Within PBEsol+SOC, a sheet of S3 Se1 Sn1 Ti1 (under an in-plane biaxial strain of +3%) is found to have a WF of 6.02 eV. FeO in P42/mmc was studied in GGA-PBE (remark: not the ground state), where its mean atomic volume equals 10.2 A^3/atom. Experimentally, FeO (R-3m) has a volume of 10.04 Å³/atom (12 K, diffraction). Within PET-OMat-S (machine-learned potential), C1 Si1 Sn1 in Cm is found to have a Hill-averaged shear modulus GH of 55.27 GPa and a polycrystalline Young's modulus (Hill) of 140.4 GPa. Al8 As7 Sb1 in Pm (under biaxial strain of +2% in the (001) plane, other dimensions fixed) was studied in GFN1-xTB (tight binding), where its energy relative to the unstrained structure equals 7.815 meV atom⁻¹ and its average in-plane stress (σxx + σyy)/2 (tensile > 0) equals 2.688 GPa. B1 Ga2 P3 in Imm2 (ε_biax = -1.5% in the (001) plane) was studied in PBEsol+D3(BJ), where its effective mass of electrons equals 0.29 m₀. Ca1 O6 V2 in C2/m was studied in HSE, where its calculated smallest valence-to-conduction band gap at the same k-point equals 4.529 eV. Within GGA-PBE, Al1 Bi2 La1 O6 in R3 (remark: doubtful) is found to have a hole effective mass mh* harmonically averaged over directions of 2.598 m₀. Within HSE, Ba2 O6 Ta1 Y1 in Fm-3m (at a pressure of 2.5 GPa) is found to have a calculated smallest valence-to-conduction band gap at the same k-point of 5.017 eV. Measurements on Ba2 O6 Ta1 Y1 (Fm-3m) at ambient pressure find a band gap of 4.6 eV (powder, diffuse reflectance).